formula & space group & case & functional & remark & result & experiment \\
\hline
Lu₂Po₂Se & No. 166 & - & r2SCAN+rVV10 & - & density 8.97 g cm⁻³; signed distance to the hull of all other phases (positive above) 91 meV atom⁻¹; crystal binding energy relative to isolated atoms 4.76 eV atom⁻¹ & - \\
K2Zr(BO3)2 & R-3m & - & HSE06 & - & formation enthalpy -2.7 eV atom⁻¹ & - \\
LuSF & P63/mmc & - & HSE06 & - & calculated direct gap Eg^dir 4.54 eV & - \\
SeIBr & No. 146 & - & r2SCAN+D4 & - & calculated Eg 1.3 eV & - \\
Li₂SnS₃ & No. 12 & - & HSEsol & - & formation enthalpy -1.0 eV atom⁻¹ & - \\
BaCuSi₂P₃ & No. 11 & - & r²SCAN & - & O₂ mass uptake (step 1) 1.8 % & - \\
inverse spinel Co₂VO₄ & No. 74 & - & r2SCAN+U & the magnetic order is undecided & highest magnetic moment on any atom 2.56 μB; volume magnetization μ0M 0.16 T; energy by which FM order is favored over the best competing order -22 meV per magnetic atom & Co2VO4 (spinel, Fd-3m): saturation moment per atom 0.03 μB (4.2 K) \\
MgVSiO4 & Pnma & - & r²SCAN & - & highest magnetic moment on any atom 2.19 μB; volume magnetization μ0M 0.00 T; energy by which FM order is favored over the best competing order -148 meV per magnetic atom & - \\
LaYS2I2 & P2/c & - & HSE06 & - & calculated Eg 3.7 eV & - \\
YPaBr₈ & No. 13 & - & r2SCAN+rVV10 & - & magnetization M 0.0 μB per atom & - \\
Rb₂LiBiBr₆ & No. 225 & - & HSE06 & - & calculated direct gap Eg^dir 4.16 eV & - \\
CaPt(CN)₄ & No. 123 & - & r²SCAN & - & magnetization M 0.0 μB per atom & - \\
V₂O₃F & No. 38 & - & r2SCANh & - & highest magnetic moment on any atom 1.43 μB; volume magnetization μ0M 0.57 T; energy by which FM order is favored over the best competing order 13 meV per magnetic atom & - \\
FeGeVO₅ & No. 15 & - & r2SCAN+U & - & calculated direct gap Eg^dir 0.87 eV & - \\
Ag₄Cr₅S₁₀ & No. 12 & - & r2SCAN+rVV10 & - & density 5.13 g cm⁻³; signed distance to the hull of all other phases (positive above) 67 meV atom⁻¹; crystal binding energy relative to isolated atoms 3.96 eV atom⁻¹ & - \\
NiTi4N3 & P63/mmc & - & PBE & - & volume 11 Å³ per atom & - \\
Ti₃SnH & No. 221 & - & r²SCAN & - & volume 14 Å³ per atom & - \\
SnTaS₂ & No. 194 & - & r2SCAN+rVV10 & - & formation enthalpy -1.0 eV atom⁻¹ & - \\
Mn₂AlB₂ MAB phase & No. 65 & nonmagnetic calculation & r²SCAN & - & volume 9 Å³ per atom & Mn2AlB2 (Cmmm): volume 9.35 Å³/atom (diffraction) \\
C₆H₂O₂Cl₂ & No. 14 & - & r2SCAN+D4 & - & formation enthalpy -0.2 eV atom⁻¹ & - \\
Rb₂TlLuF₆ & No. 1 & - & HSE06 & - & calculated Eg 6.5 eV & - \\
Rb₂InH₂(BH₄) & No. 11 & - & r²SCAN & - & formation enthalpy -0.3 eV atom⁻¹ & - \\
EuBiO₄ & No. 70 & - & r2SCAN+rVV10 & - & volume 13 Å³ per atom & - \\
Ba₃Lu₂W₂O₁₂ & No. 115 & - & r²SCAN & - & density 7.79 g cm⁻³; signed distance to the hull of all other phases (positive above) 36 meV atom⁻¹; crystal binding energy relative to isolated atoms 6.56 eV atom⁻¹ & - \\